calcium samarium cobalt oxide (CaSmCoO4) (space group I4mm)
functional: PBEsol, harmonic
lowest optical phonon at Γ (negative if imaginary) by PBEsol: 114 cm⁻¹
highest phonon at Γ without the LO shift by PBEsol: 692 cm⁻¹
lowest phonon among the waves that double the cell (negative if imaginary) by PBEsol: -53 cm⁻¹
most imaginary phonon (negative, or 0 if there is none) by PBEsol: -53 cm⁻¹
top of the phonon spectrum by PBEsol: 753 cm⁻¹

bismuth gallium selenide (BiGaSe3) (space group C2/m)
functional: r2SCAN+rVV10
volume: 27.7 Å³ per atom

Cu2NiSn (space group F-43m)
functional: r2SCAN+rVV10
energy of formation: -0.03 eV per atom
experimental value: Cu2NiSn (alloy, Fm-3m): formation enthalpy = -56.39 kJ/mol, or -0.1461 eV/atom (298 K, tin solution drop calorimetry)

M'-LuTaO4 (space group P2/c)
functional: HSE06 hybrid DFT
computed band gap: 5.79 eV

BaHg(SCN)4 (space group I-4)
functional: r2SCAN meta-GGA
net moment: 0.00 μB per atom

PbZn(BO3)I (space group P3)
functional: HSE06 hybrid DFT
computed least direct gap: 4.79 eV

Rb2SBr6 (space group Fm-3m), gap: HSE06, wavelength: 589, thickness: 500
functional: r2SCAN+rVV10 with independent particles and HSE06's gap
electronic permittivity by independent particles: 5.97

niobium vanadium boride (NbVB4) (space group P6/mmm)
functional: r2SCAN meta-GGA
density: 6.09 g/cm³
energy above competing phases: 12 meV/atom
cohesive energy: 6.73 eV/atom
states at Fermi level: 0.37 per eV per atom